DFT results

SevenNet-0 (machine-learned potential) run on lead tellurite (PbTeO3) [No. 11], uniaxial [010] strain of +1% finished: volume per atom = 18.1 Å3/atom; vs lab value: unstrained PbTeO3 (C2/c): volume 17.79 Å³/atom (diffraction)
PBEsol run on NbScGe4 [No. 22], in the ScNbSi4 lattice finished: mean nearest-neighbour (NN) spacing = 2.598 angstrom, average distance from the Ge site to its 14 nearest neighbors = 2.886 angstrom
PBE run on Ag3Li3SbAs [No. 156] finished: volume per atom = 19.3 Å3/atom
rSCAN run on Nb2HfO6 [No. 164] (remark: doubtful) finished: near-Fermi-level density of states (DOS, window half-width ≈ 0.2 eV) = 0.242 states/eV per atom
PBEsol run on zinc silicon nitride (ZnSiN2) [No. 160], in the ZnGeN2 lattice finished: mean nearest-neighbour (NN) spacing = 1.821 angstrom, average distance from the Si site to its 4 nearest neighbors = 1.878 angstrom
r2SCAN+D3(BJ) run on Cu2CdSnO4 [I4mm] finished: volume per atom = 12.4 Å3/atom
PBE run on α-lithium nitride finished: a = 3.634 angstrom, unit-cell edge length c = 3.865 angstrom, theoretical density = 1.308 g/cm3, mean nearest-neighbour (NN) spacing = 2.015 angstrom, shortest Li–X distance (X in the first shell) = 1.932 angstrom, maximum distance from Li to its first-shell neighbors = 2.098 angstrom; vs lab value: a = 3.665, c = 3.89 Å (Li3N type, hP4), density 1.27 g/cm³ (hexagonal, 298 K)
LAK run on ordered Zr0.5Ti0.5N [No. 12], R-3m atomic arrangement (remark: doubtful: it includes the strain energy of another functional's geometry) finished: energy relative to the ordered C2/m structure = -1.694 meV/atom
PBE run on GaCr3O [No. 221], at 15 gigapascals finished: near-Fermi-level density of states (DOS, window half-width ≈ 0.2 eV) = 0.899 states/eV per atom
r²SCAN run on potassium dichloroargentate (KAgCl2) [No. 164], in the RbAgCl2 lattice finished: m_h* (harmonic average over directions) = 1.759 m_e
PBE run on WNbO4 [No. 119], uniaxial [100] strain of +0.75% finished: near-Fermi-level density of states (DOS, window half-width ≈ 0.2 eV) = 0.225 states/eV per atom
vdW-DF-cx run on Mn2SbCl [No. 99] finished: volume per atom = 21.8 Å3/atom